Simulation summary

Crystal, Space group, Case, experiment, Functional, Remark, Result
Mg2STe, I-42d, at 1 GPa, -, evGW0@r²SCAN, -, computed band gap 4.2 eV
Sr2CdAgIn2, Cm, -, -, HSE06, -, volume 29 Å³ per atom
WV3N4, Cmm2, -, -, PBEsol+SOC, -, density of states within about 0.2 eV of the Fermi level 0.329 states/eV per atom
CaLaNi2Si4, Amm2, "+3% biaxial strain in the (100) plane, other dimensions held", -, SevenNet-l3i5 (machine-learned potential), -, lowest optical phonon at the zone centre (negative if imaginary) 64.96 cm⁻¹
MgCd3Te3Se, Pm, -, -, LDA, -, energy of formation -0.5 eV per atom
In5N2As3, I-4m2, -, -, optB88-vdW, -, computed band gap 0.0 eV
LuRu3B, Pm-3m, -, -, LDA, -, lowest optical phonon at the zone centre (negative if imaginary) -54.56 cm⁻¹
HfTaMo4, Cmmm, -, -, HSE06, -, energy of formation -0.1 eV per atom
YHfN2, R-3m, -, -, PBEsol, -, energy of formation -1.9 eV per atom
CdSiN2, I-42d, -, -, MS-B86bl, doubtful: it includes the strain energy of another functional's geometry, energy of formation -0.4 eV per atom
magnesium metasilicate ilmenite, -, -, "shear modulus 132 GPa (ilmenite, 298 K, Voigt-Reuss-Hill average), C11 457 GPa (single crystal, Brillouin spectroscopy at room conditions), C12 168 GPa (ilmenite structure, 298 K), C13 70 GPa (ilmenite structure, 298 K), C33 382 GPa (ilmenite, single crystal); MgSiO3 (phase not stated): Young's modulus 90 GPa (ceramic)", PBEsol, -, shear modulus (Hill average) 125.8 GPa; Young's modulus (Hill average) 312.5 GPa; elastic constant C11 438.4 GPa; elastic constant C12 147.2 GPa; elastic constant C13 80.20 GPa; elastic constant C33 352.1 GPa
CaAuLi, Imm2, -, -, r2SCAN, -, density 6.168 g/cm³; mean distance to the nearest neighbour 2.802 Å; lattice constant a 4.502 Å; lattice constant b 7.514 Å; lattice constant c 7.766 Å; mean distance from the Li site to its 10 nearest neighbours 3.035 Å
RbLi2H3, I4/mmm, -, -, r2SCAN, -, highest zone-centre vibration of the computed cell 1020 cm⁻¹
BaRhIrSi2, I-4m2, -, -, SG4, -, lowest optical phonon at the zone centre (negative if imaginary) 104.2 cm⁻¹
IrSnTe, P21/c, -1.5% biaxial strain in the (001) plane, -, HISS+SOC, -, volume 22 Å³ per atom
CdHg3TeSSe2, Amm2, -, -, PBEsol, -, lowest optical phonon at the zone centre (negative if imaginary) 19.47 cm⁻¹